Crystal & Space group & System & Theory & Remark & Result & experimental value \\
\hline
Cs3Bi2I6Cl3 & P-3m1 & - & r2SCAN & - & E_form -1.31 eV atom⁻¹ & - \\
Ba4 Na1 O12 Sb3 & Im-3m, #229 & - & RPBE & - & ε∞ 4.41 & - \\
C-type Dy2O3 & - & - & RPBE & - & average volume per atom 15.6 Å³ per atom & volume = 15.01 Å³/atom (diffraction) \\
intermetallic Rh2VSn & I4/mmm, #139 & - & optB88-vdW & - & magnetization M 0.32 μ_B/atom & - \\
titanium germanide Ti5Ge3 & P6_3/mcm, #193 & - & r²SCAN+D4 & - & cell length a 7.534 Å; lattice constant c 5.180 Å & a = 7.537, c = 5.223 Å (Mn5Si3 type, X-ray diffraction) \\
Br2 Cu1 O2 Sr2 & I4/mmm, #139 & - & r²SCAN0 & - & calculated energy band gap 4.27 eV & - \\
MoPt2-type VPt2 & - & - & revPBE & - & μ_spin(V) 0.00 Bohr magnetons & - \\
hcp Co & P63/mmc & - & rVV10 & - & compression modulus 217 GPa & bulk modulus = 191.4 GPa (isothermal) \\
HgIn2S4 thiospinel & - & structure relaxed at the r²SCAN level & CAM-B3LYP & - & calculated energy band gap 3.87 eV & band gap = 2.0 eV (spinel, 300 K, direct, optical) \\
rock-salt YbSe & - & - & HSE06, corrected for spin-orbit coupling & - & E_form -2.13 eV atom⁻¹ & formation enthalpy = -443.9 kJ/mol, or -2.3 eV/atom (298 K, mean of second and third law, EuSe thermal functions used, Knudsen weight loss) \\
alpha-BeH2 & Ibam & - & r²SCAN0, Reuss's bound, as under hydrostatic pressure & - & compression modulus 26 GPa & - \\
Heusler Co2FeGe & - & - & r²SCAN0 & - & magnetization M 1.50 μ_B/atom & saturation moment per atom = 1.48 μB (Heusler) \\
InAlP2 & I-42d & on the r2SCAN structure & G0W0@r²SCAN & - & calculated energy band gap 2.57 eV & In0.5Al0.5P (zincblende random alloy, F-43m): smallest direct gap = 2.6 eV (film, low-temperature optical absorption) \\
farringtonite Mg3(PO4)2 & P21/c & - & r2SCAN & - & average volume per atom 12.2 Å³ per atom & volume = 12.24 Å³/atom (296 K, diffraction) \\
silver aluminum telluride AgAlTe2 & I-42d, #122 & - & rVV10 & - & cell length a 6.445 Å; lattice constant c 12.248 Å & a = 6.3, c = 11.84 Å (chalcopyrite, 298 K) \\
SnGeS3 & P21/c & - & MS2 & - & average volume per atom 25.9 Å³ per atom & volume = 24.47 Å³/atom (diffraction) \\
B11 TiAu & P4/nmm & - & r²SCAN+D3 & - & E_form -0.48 eV atom⁻¹ & - \\
β-MnS & F-43m, #216 & - & r²SCAN0 & - & calculated energy band gap 4.64 eV & - \\
cesium silver bismuth bromide Cs2AgBiBr6 & Fm-3m, #225 & - & r²SCAN0 & - & compression modulus 24 GPa & bulk modulus = 27.3 GPa \\
Li & Im-3m, #229 & - & PET-OMAD, Reuss's bound at 300 K, on a structure that the potential relaxed and DFT didn't & - & compression modulus 12 GPa & bulk modulus = 11.6 GPa (300 K) \\
Pb & Fm-3m, #225 & - & MS2 & - & average volume per atom 29.7 Å³ per atom & volume = 30.33 Å³/atom (diffraction) \\
orthorhombic perovskite ScAlO3 & - & - & LDA & - & average volume per atom 9.0 Å³ per atom & volume = 9.30 Å³/atom (diffraction) \\
Rb4Ge(P2Se6)2 & Pca21 & - & HSEsol & - & average volume per atom 30.6 Å³ per atom & volume = 30.18 Å³/atom (293 K, diffraction) \\
Be3Al2Si6O18 beryl & - & - & BLYP & of the electrons alone, at long wavelengths & refractive index (RI) 1.58; birefringence Δn 0.00478 & refractive index = 1.598 (beryl, at 589 nm, single tabulated index), size of the birefringence = 0.006 (beryl, aquamarine and emerald) \\
yttrium molybdenum oxide Y2Mo4O15 & P2_1/c, #14 & structure relaxed at the r²SCAN level & HSE06 with spin-orbit coupling & - & calculated energy band gap 4.80 eV & optical gap = 3.5 eV (roughly, from a Tauc plot for an indirect gap, at an unstated temperature, by diffuse reflectance, on a powder) \\
alpha-AgGaO2 & - & - & vdW-DF2 & - & polycrystalline shear modulus G 43.3 GPa; isotropic Young's modulus 116 GPa; effective isotropic Poisson ratio 0.336; elastic constant C11 192 GPa; elastic constant C12 74.1 GPa; elastic constant C13 52.9 GPa & - \\
monoclinic CaSi2O5 & - & - & r²SCANh & - & elastic constant C33 390 GPa; elastic constant C44 30.0 GPa; elastic constant C66 99.6 GPa & - \\
anatase (TiO2) & - & - & optB86b-vdW & - & cell length a 3.794 Å; lattice constant c 9.543 Å & a = 3.782, c = 9.502 Å (anatase) \\
uvarovite garnet Ca3Cr2Si3O12 & - & - & vdW-DF3-opt2 & - & E_form -2.97 eV atom⁻¹ & formation enthalpy = -3.1272 eV/atom (uvarovite, 298 K) \\
sodium indium telluride NaInTe2 & I4/mcm, #140 & - & BLYP & - & calculated energy band gap 0.64 eV & - \\
L12 LiAl3 & - & - & PBE+D3 & - & compression modulus 72 GPa & - \\
monazite-type PbCrO4 & - & - & r2SCAN & - & polycrystalline shear modulus G 21.6 GPa; isotropic Young's modulus 56.3 GPa; effective isotropic Poisson ratio 0.304; elastic constant C11 110 GPa; elastic constant C12 20.4 GPa; elastic constant C13 30.7 GPa & - \\